Compound; Space group; Case; Functional; Remark; Electron affinity [eV]; expt.
YNbO₄ (yttrium niobate); P2/c; (001) facet, t_film = 7.9 Å; GGA-PBEsol; -; 3.6; -
epsilon-indium monoselenide; -; nanosheet, 2-layer stack; HSE; -; 4.3; InSe (layered, R3m): electron affinity = 4.45 eV (few layers)
ordered Cd₀.₅Zn₀.₅S(112̄0) surface; R3m; t_film = 6.0 Å; HSE06@PBE; -; 3.7; -
rutile-type silica(110) surface; -; t_film = 8.9 Å; HSE06@PBE; -; 3.5; SiO2 (amorphous): electron affinity = 0.9 eV (300 K, approximate)
Y2CoAgSb2; R3m; (11-20) surface, 9.1 Å film; WC; -; 3.2; -
RhS₄Ta; -; nanosheet; r2SCAN+rVV10; -; 5.5; -
CoSbS; P213; (001) surface, 5.8 Å film; GGA-PBE; -; 4.4; -
InTe (indium monotelluride); -; nanosheet; HSE; -; 3.8; -
AlNbO₄ (aluminum niobate); Pbcn; (010) facet, t_film = 5.6 Å; GGA-PBEsol; -; 3.5; -
NaN₃ (sodium azide); C2/m; (100) facet, t_film = 8.9 Å; DFT-LDA; -; 1.8; -
TiO2; Pnma; (010) surface, 7.5 Å film; GGA-PBE; -; 4.5; TiO2 (phase not stated): electron affinity = 4.1 eV
Ge (germanium); Cmcm; (001) facet, hydrogen-terminated film, 13.2 Å thick; r²SCAN; doubtful: the k-points may have missed a band edge, or a crossing of bands; 3.8; -